Computed values

Crystal, Symmetry, System, measured, Method, Result
monoclinic MgZn₅Te₆, Cm, -, -, DFT-PBE, "density 5.088 g/cm3; average nearest-neighbour interatomic distance 2.686 Å; length of lattice vector a 16.37 Å; length of lattice vector b 4.399 Å; unit-cell parameter c 10.52 Å; ∠(a, c) of the conventional cell 105.7 deg"
ordered MoS₀.₅Se₁.₅, -, two-dimensional structure, -, DFT-PBEsol, length of lattice vector a 3.236 Å; length of lattice vector b 5.600 Å; average nearest-neighbour interatomic distance 2.453 Å; z_max − z_min of the atomic positions 3.381 Å
AuSn4, Ccce, -1.2% uniaxial strain along [001], -, DFT-PBEsol, calculated bandgap energy 0.0 eV
orthorhombic CoNiCu, Imm2, (100)-plane biaxial strain: -1.5%, -, DFT-PBEsol, density of states N(E) averaged over approximately E_F ± 0.2 eV 1.192 states/eV per atom; mean magnitude of the group velocity on the Fermi surface 2.318 10⁵ m/s; spin polarisation of the electronic states near the Fermi level -73.20 %; maximum local spin moment 1.609 Bohr magnetons; E_strained − E_unstrained 6.141 meV atom⁻¹; ⟨σ_∥⟩ (tension positive) -6.000 GPa
monoclinic TiCl₄, P2/c, -, -, PBE+D3(BJ), ε(0) 7
Ba2BiTaO6, R-3, +1% biaxial strain in the (0001) plane, "Ba2BiTaO6 (R-3): band gap 3.2 eV (film, 40 nm, optical absorption)", DFT (LDA), calculated E_g^dir 2.455 eV
tetragonal NiAl₂, I4/mmm, (001)-plane biaxial strain: +1%, -, WC, calculated bandgap energy 0.0 eV
tetragonal Ca₂CuFeO₄, P4/mmm, "+3.6% (001) biaxial strain, out-of-plane dimension fixed", -, DFT-PBEsol, density of states N(E) averaged over approximately E_F ± 0.2 eV 0.386 states/eV per atom; spin polarisation of the electronic states near the Fermi level -60.94 %; maximum local spin moment 3.010 Bohr magnetons; E_strained − E_unstrained 30.56 meV atom⁻¹; ⟨σ_∥⟩ (tension positive) 12.44 GPa
trigonal Ag₃Cu₄Al₃, P3m1, -, -, PET-MAD-S 1.6 (machine-learned potential), "elastic constant C44 39.58 GPa; Poisson's ratio (Voigt–Reuss–Hill average) 0.325; polycrystalline longitudinal sound velocity 4.661 km/s; speed of sound (shear waves, polycrystal) 2.376 km/s; Θ_D (elastic) 325.2 K"
rhombohedral BaFe₂Mn₂O₈, R3̄, -, -, DFT-r2SCAN, maximum local spin moment 3.890 Bohr magnetons
monoclinic ordered Sn₀.₅Si₀.₅O₂, Pc, (001)-plane biaxial strain: -2%, -, DFT (LDA), V/N 15 Å^3/atom
tetragonal BaCrO₂, P4/mmm, (001)-plane biaxial strain: -3%, -, DFT-PBEsol, maximum local spin moment 2.695 Bohr magnetons